Sr₂CaMgCl₈ [Cmmm], -1% biaxial strain in the (100) plane by DFT (PBEsol) => energy relative to the unstrained cell 1.781 meV/atom, mean in-plane stress, positive in tension -0.784 GPa
V₄CuTe₈ [F4̄3m] by PET-OMat-S (machine-learned potential) => longitudinal speed of sound in a polycrystal 3.513 km/s, transverse speed of sound in a polycrystal 2.046 km/s, elastic Debye temperature 230.2 K
Hf₂ZrSiO₈ [Cmm2] by DFT (PBEsol) => formation energy -3.29 eV per atom
WRu₄ [I4/m], on the lattice of WAl4 by DFT (PBEsol) => density of states within about 0.2 eV of the Fermi level 1.218 states/eV per atom, elastic constant C11 166.9 GPa, elastic constant C12 -56.26 GPa, elastic constant C13 267.9 GPa, elastic constant C33 326.9 GPa, elastic constant C44 167.5 GPa
Sn2H2Cl4 [P21/c] by HSE06+D3(BJ) (remark: doubtful: it includes the strain energy of another functional's geometry) => formation energy -0.63 eV per atom
CrS [P6₃/mmc] by r²SCAN+SOC (remark: not the ground state) => density of states within about 0.2 eV of the Fermi level 0.410 states/eV per atom, largest spin moment on one atom 3.831 μB, largest orbital moment on one atom, in size 0.018 μB [experiment: CrS (C2/c): ordered moment 3.4 μB (for Cr, 77 K)]
Cu2MnSiSSe3 [Cm] by mBJ => onset of strong absorption (10 per μm) 2.170 eV, reflectance at 589 nm 28.95 %, refractive index at 589 nm 3.284, extinction coefficient at 589 nm 0.369, refractive index at 193 nm 2.301, extinction coefficient at 193 nm 1.418
C₄H₁₂Cl₂CoN₂₀ [P4nc], at 8 GPa by r²SCAN+rVV10 (remark: doubtful) => mean electron effective mass 8.09 electron masses
MgGaSbS [R3m] by DFT (PBEsol) => volume 26.0 Å³ per atom
ZnB2O4 [I4/m] by mTASK => calculated band gap 6.05 eV
RbCoO2 [P63/mmc] by DSH => calculated band gap 5.26 eV
ordered Sn₀.₅Ge₀.₅S₀.₅Se₀.₅ [Pm] by HLE16 => hole mass (harmonic mean over directions) 0.849 m_e
FePdSb [P4/nmm] by rVV10 => density of states within about 0.2 eV of the Fermi level 0.834 states/eV per atom, spin polarisation near the Fermi level -34.60 %, shear modulus (Hill average) 24.81 GPa, Young's modulus (Hill average) 68.85 GPa, elastic constant C11 134.1 GPa, elastic constant C12 105.1 GPa
ordered In₀.₈Ga₀.₂As₀.₂Sb₀.₈ [Imm2], -0.8% biaxial strain in the (001) plane by DFT (PBEsol) => mean in-plane stress, positive in tension -0.530 GPa
C₆H₈O₅ [P2/c], at 1 GPa by MACE-MPA-0+D3(BJ) (machine-learned potential) (remark: doubtful: it relaxed to a cell whose proportions differ from the given one's by over 8%) => volume 8.7 Å³ per atom [experiment: C6H8O5 (P2/c) at ambient pressure: volume 8.54 Å³/atom (203 K, diffraction)]
Ta₁₂FeOs₃ [I4/mmm] by BEEF-vdW (remark: doubtful: it includes the strain energy of another functional's geometry) => formation energy -0.22 eV per atom
Ti₂PtPdGa₂ [P6̄m2] by SevenNet-l3i5 (machine-learned potential) => lowest optical phonon at the zone centre (negative if imaginary) 50.61 cm⁻¹
Ir₃Pd₅ [P4/mmm] by vdW-DF-C09 => density of states within about 0.2 eV of the Fermi level 1.544 states/eV per atom
CsNa₂BiSe₄ [I4̄2m] by DFT (PBEsol) (remark: doubtful) => mean electronic relative permittivity 5.928, long-wavelength refractive index (mean over directions) 2.435
Ga₂AlN₃ [P3m1], -1% biaxial strain in the (0001) plane by hybrid DFT (HSE06) => calculated smallest direct gap 3.863 eV, energy relative to the unstrained cell 3.269 meV/atom, mean in-plane stress, positive in tension -4.807 GPa [experiment: Ga2AlN3 (alloy, P63mc): band gap 4.09 eV (film, photoluminescence peak)]
C6H11Cl3O2 [P21/c], at 1 GPa by r²SCAN+D4 => volume 9.4 Å³ per atom [experiment: C6H11Cl3O2 (P21/c) at ambient pressure: volume 11.18 Å³/atom (203 K, diffraction)]
Ta₂MoOs [Fm3̄m], +3% biaxial strain in the (111) plane by hybrid DFT (HSE06) => calculated band gap 0.00 eV
Cr₂NiPt₅ [I4/mmm] by PBEsol+DMFT => largest lasting moment of a d shell in the paramagnet 3.449 μB, largest instantaneous moment of a d shell 3.710 μB
Al₅P₂Bi₃ [Imm2] by MACE-MPA-0 (machine-learned potential) => bulk modulus 59 GPa
Hf3Ge2 [P4/mbm], -2.4% biaxial strain in the (001) plane by PET-OMAD-S (machine-learned potential) => energy relative to the unstrained cell 15.47 meV/atom, mean in-plane stress, positive in tension -5.501 GPa
ZrCu2Sb [P63/mmc] by DFT (PBEsol) (remark: doubtful: the cell is unstable against strain in DFT) => elastic constant C11 119.8 GPa, elastic constant C12 189.2 GPa, elastic constant C13 73.92 GPa, elastic constant C33 203.3 GPa, elastic constant C44 28.52 GPa
Sr₂AgAuBi₂ [P4̄m2], -2% uniaxial strain along [100] by PET-OMat-S (machine-learned potential) => energy relative to the unstrained cell 1.839 meV/atom, uniaxial stress, positive in tension -0.979 GPa
N-Nb₂O₅ [C2/m] by DFT (r2SCAN) => volume 14.1 Å³ per atom [experiment: Nb2O5 (C2/c): volume 11.91 Å³/atom (diffraction)]
Pt₃Rh₃Al₂ [Pmmm] by PET-OMat-S (machine-learned potential) => bulk modulus 215 GPa
BaSe [P6₃/mmc] by BEEF-vdW => volume 37.2 Å³ per atom [experiment: BaSe (Fm-3m): volume 35.94 Å³/atom (diffraction)]
NiAs-type BaO, -0.8% biaxial strain in the (11-20) plane by r²SCAN+rVV10 => calculated smallest direct gap 2.848 eV [experiment: unstrained BaO (NaCl type, Fm-3m): smallest direct gap 3.98 eV (single crystal, 2 K, direct gap at X point)]
InAl₅P₃Sb₃ [P3m1] by DFT (r2SCAN) => lattice constant a 4.149 Å, lattice constant c 20.58 Å, density 3.831 g/cm³, mean distance to the nearest neighbour 2.487 Å